Calculations on scheelite lutetium vanadate with DFT-PBEsol yield a K_0 of 162 GPa. Experiment gives LuVO4 (I41/amd) a bulk modulus of 147 GPa (powder, high-pressure X-ray diffraction in methanol-ethanol).